AlZr [Pm-3m], at the lattice parameters of ZrRh; PBEsol; electronic DOS in a window of about ±0.2 eV centered on the Fermi energy 1.024 states/eV per atom; average v_F 3.506 10⁵ m/s
CrS2 [Fd-3m], in the ferromagnetic phase; PBE; net magnetization 0.7 μB/atom
ordered In0.5Al0.5Sb [P-4m2], uniaxial [100] strain of +0.5%; PBE; effective mass of electrons 0.03 m_0
CuAlI3Br [Cm]; PBE+D3(BJ) (remark: doubtful); shortest Cu–neighbor distance in the first coordination shell 2.661 Å
W2Zn3Mg3N8 [Pm], +3% biaxial strain parallel to (001); HSE06@PBE; computed bandgap 4.0 eV
B2NP [R3m]; LAK; computed direct band gap 1.767 eV
TiSeTe [P-6m2]; rev-vdW-DF2; electronic DOS in a window of about ±0.2 eV centered on the Fermi energy 0.604 states/eV per atom
GeSi2O6 [C2], uniaxial [001] strain of +1%; rigid-ion Morse (force field); energy difference ΔE with respect to the unstrained lattice 0.329 meV atom⁻¹; tension-positive uniaxial stress 0.761 GPa
ordered W0.5Mo0.5Te2, two-dimensional structure; MS2; computed bandgap 0.0 eV
CdGeTi2O6 [R3]; PBEsol+U (remark: doubtful); effective mass of electrons 1.42 m_0
Ti3La4O12 [R-3], -1.5% biaxial strain parallel to (0001); CHGNet 0.3.0+D3(BJ) (machine-learned potential); energy difference ΔE with respect to the unstrained lattice 4.809 meV atom⁻¹; mean biaxial stress (tension positive) -4.229 GPa
SnSi6C7 [R3m]; SevenNet-0+D3(BJ) (machine-learned potential); E_f -0.1 eV per atom
ordered Nb0.5Ta0.5W [P2/m], -2.4% biaxial strain parallel to (001); revPBE+SOC; electronic DOS in a window of about ±0.2 eV centered on the Fermi energy 0.646 states/eV per atom; average v_F 5.899 10⁵ m/s
2H-GaCuO2 [P63/mmc]; PET-OMAD-S+D3(BJ) (machine-learned potential); cell volume per atom 11 Å3/atom [measured: GaCuO2 (R-3m): volume = 11.32 Å³/atom (diffraction)]
rock-salt HfN [Fm-3m]; SevenNet-l3i5 (machine-learned potential); incompressibility 259 GPa [measured: bulk modulus = 260 GPa]
Cs2AgBiIBr5 [I4mm], at 4 GPa; PBE; effective mass of electrons 0.26 m_0
Cu2Sn3CdO6 [P4mm], -0.75% biaxial strain parallel to (001); PBE+D3(BJ) (remark: doubtful); maximum atom-resolved spin moment 0.139 Bohr magnetons
Zr2CaBaO6 [Amm2], at the lattice parameters of BaSrZr2O6; PBE; mean nearest-neighbour distance 2.166 Å; average Ca-site bond length (12 nearest neighbors) 2.939 Å
ordered Mg0.5Zn0.5O [Pmm2]; HSE06@PBE; computed direct band gap 3.342 eV [measured: Mg0.5Zn0.5O (alloy, P63mc): band gap = 4.5 eV (film)]
InAg5 [Pmm2]; PBEsol; computed bandgap 0.0 eV
ordered Nb0.75Ta0.25O2 [Cmmm], at the lattice parameters of Nb3VO8; r²SCAN; electronic DOS in a window of about ±0.4 eV centered on the Fermi energy 0.331 states/eV per atom
Sb2RuFeO6 [R3]; PBEsol; electronic DOS in a window of about ±0.2 eV centered on the Fermi energy 0.655 states/eV per atom; degree of spin polarisation around E_F 15.44 %; maximum atom-resolved spin moment 3.570 Bohr magnetons
SiO2 [P6422], -0.75% uniaxial strain along [1-100]; HSE06@PBE; computed bandgap 7.5 eV [measured: unstrained SiO2 (amorphous, fused silica): band gap = 9.0 eV (298 K)]
LuPtBi [P42/mmc]; optB86b-vdW; electronic DOS in a window of about ±0.4 eV centered on the Fermi energy 0.473 states/eV per atom
NiSrBaAsO6 [F-43m]; PBEsol; E_f -1.9 eV per atom
Ni4GeSi [Pmmn], +1.6% uniaxial strain along [010]; MACE-MPA-0 (machine-learned potential); cell volume per atom 12 Å3/atom
ordered In0.25Ga0.75Sb [R3m], at p = 2 GPa; PBE; frequency of the lowest Γ-point optical mode (negative values denote imaginary frequencies) 27.90 cm-1
CrW2O9 [Cmmm]; PET-OMat-S (machine-learned potential); cell volume per atom 15 Å3/atom
In2Ga3As5 [R3m]; PBE; lattice parameter a 4.193 Å; c-axis length 51.43 Å; ρ 5.174 g/cm^3; mean nearest-neighbour distance 2.535 Å; shortest In–neighbor distance in the first coordination shell 2.616 Å; maximum first-shell In–neighbour separation r_max 2.674 Å
CuTi [Pmma]; MACE-MPA-0 (machine-learned potential); cell volume per atom 14 Å3/atom [measured: CuTi (P4/mmm): volume = 14.08 Å³/atom (diffraction)]
ordered Hf0.5Ti0.5O2 [P21/c], strained +2.25% in shear between [001] and [010]; PBE; effective mass of electrons 1.05 m_0
VNaKF6 [F-43m], +2% biaxial strain in (001), no Poisson relaxation; PBEsol; mean nearest-neighbour distance 2.023 Å; shortest Na–neighbor distance in the first coordination shell 2.259 Å; maximum first-shell Na–neighbour separation r_max 2.334 Å